[optB88-vdW] thorium oxysulfide in P4/nmm: E_f = -3.30 eV/atom
[r2SCANh] rhombohedral antimony triiodide in R-3: E_f = -0.39 eV/atom; vs expt.: formation enthalpy = -96 kJ/mol (298 K)
[r2SCAN+D4] C14 GdRu2: E_f = -0.25 eV/atom; vs expt.: formation enthalpy = -65.1 kJ/mol (powder, direct synthesis calorimetry)
[HSE06+D3] chalcopyrite ZnGeP2 in I-42d: E_f = -0.26 eV/atom; vs expt.: formation enthalpy = -96.7 kJ/mol